Formula	Symmetry	System	Theory	Remark	Result	experiment
cubic GeTe	Fm-3m	-	HSE06	-	calculated band gap 0.72 eV	GeTe (amorphous): optical gap 0.52 eV (298 K, photon energy where absorption coefficient is 100 cm-1)
NaAcSeTe	R3m	-	r2SCAN+D3(BJ)	doubtful: it includes the strain energy of another functional's geometry	formation energy -1.84 eV per atom	-
ordered Ba0.25Sr0.75HP	Imm2	-	PBEsol	-	hole mass (harmonic mean over directions) 0.598 m_e	-
beryllium oxide BeO	F-43m	-	DD-r2SCANH	-	calculated smallest direct gap 11.45 eV	BeO (wurtzite, P63mc): band gap 10.6 eV
Rb2SrOsO6	Fm-3m	-	r2SCAN+D3(BJ)	-	volume 15.9 Å³ per atom	-
calcium zinc phosphide CaZnP	C2/m	uniaxial [010] strain of +3%, laterally clamped	PET-MAD-S 1.6+D3(BJ) (machine-learned potential)	without LO-TO splitting	highest zone-center phonon 281 cm⁻¹	-
Re-Ni compound ReNi2	Cmcm	-	PBEsol	-	volume 11.7 Å³ per atom	-
TaSi3C4	P3m1	-	r2SCAN	-	formation energy -0.16 eV per atom	-